Computed values

lanthanum nickel manganite (space group Pmma); r2SCAN; net moment: 0.00 μB/atom; vs measured: La2NiMnO6 (B-site ordered monoclinic double perovskite, P21/c): saturation moment per atom 0.425 μB (ceramic, 10 K, SQUID-VSM magnetometry)
Ac2CoMoO6 (space group P-1); r2SCAN+U; net moment: 0.00 μB/atom
GaSe4Cl3 (space group P1); r2SCAN+D4; net moment: 0.00 μB/atom
Li2MnO2 (space group C2); r2SCAN+rVV10; net moment: 0.00 μB/atom
Cs2MnFeCl6 (space group C2/m); r2SCAN+U; net moment: 0.50 μB/atom
TaO (space group Pm-3m); PBE; net moment: 0.00 μB/atom
Cu2CdCl4 (space group P-42m); HSE06; net moment: 0.00 μB/atom
AgCl5 (space group R3m); PBE; net moment: 0.00 μB/atom